Simulation summary

cubic perovskite CsSnCl3, on the r2SCAN+rVV10 structure; DD-r2SCANH with spin-orbit coupling; calculated least direct gap: 1.14 eV [measured: optical gap 2.83 eV (at room temperature, by diffuse reflectance, on a powder)]
cubic Laves phase HfV2; vdW-DF3-opt2; longitudinal speed of sound: 4.02 km/s; transverse speed of sound: 0.609 km/s; Debye temperature: 82.1 K [measured: Debye temperature 187 K (Laves phase, calorimetric)]
Heusler Co2MnSi (Fm-3m); MS2; lattice constant a: 5.580 Å [measured: a = 5.66 Å (L2_1)]
SrSn2Se4 (strontium tin selenide) (Fdd2); HSE (remark: it relaxed far from the starting structure); volume: 31 Å³ per atom [measured: volume 28.99 Å³/atom (293 K, diffraction)]